Calculated properties

r²SCAN predicts that rocksalt BP has a shear modulus of 63 GPa and a Young's modulus of 167 GPa. When BP (F-43m) is measured, the shear modulus is 157 GPa (polycrystal, derived from nanoindentation modulus and X-ray bulk modulus) and the Young's modulus is 324 GPa.
r²SCAN gives monoclinic InAl$_3$N$_4$ in Cm, no. 8 a shear modulus of 103 GPa and a Young's modulus of 261 GPa.
r²SCAN predicts that monoclinic Sr$_2$SiS$_4$ in P2$_1$/m, no. 11 has a shear modulus of 18 GPa and a Young's modulus of 48 GPa.
r²SCAN predicts that LiZrSn in P4/nmm has a shear modulus of 31 GPa and a Young's modulus of 82 GPa.
r²SCAN predicts that cubic LaGaO$_3$ in Pm-3m, no. 221 has a shear modulus of 116 GPa and a Young's modulus of 291 GPa.
r2SCAN+U gives triclinic Na$_2$Mn$_3$O$_7$ in P-1, no. 2 a shear modulus of 34 GPa and a Young's modulus of 90 GPa.
r²SCAN predicts that bixbyite-type Tm$_2$S$_3$ has a shear modulus of 31 GPa and a Young's modulus of 82 GPa.